{"formula": "B2 RuTi", "sg": "#221", "case": "-4.5% axial strain in the [111] direction", "xc": "SevenNet-l3i5 (machine-learned potential)", "remark": "without LO-TO splitting", "highest zone-center phonon [cm⁻¹]": 218}
{"formula": "Ir2B", "sg": "#58", "xc": "PBEsol", "remark": "without LO-TO splitting", "highest zone-center phonon [cm⁻¹]": 629}
{"formula": "La2Rh3Ni", "sg": "R-3m", "xc": "PBEsol", "remark": "without LO-TO splitting", "highest zone-center phonon [cm⁻¹]": 256}
{"formula": "hexagonal diamond Si", "sg": "P63/mmc", "case": "-1% uniaxial strain along [0001]", "xc": "WC", "remark": "without LO-TO splitting", "highest zone-center phonon [cm⁻¹]": 516, "experimental value": "unstrained Si (4-layer polytype, P63/mmc): highest zone-centre phonon 516 cm⁻¹ (powder, Raman at room temperature)"}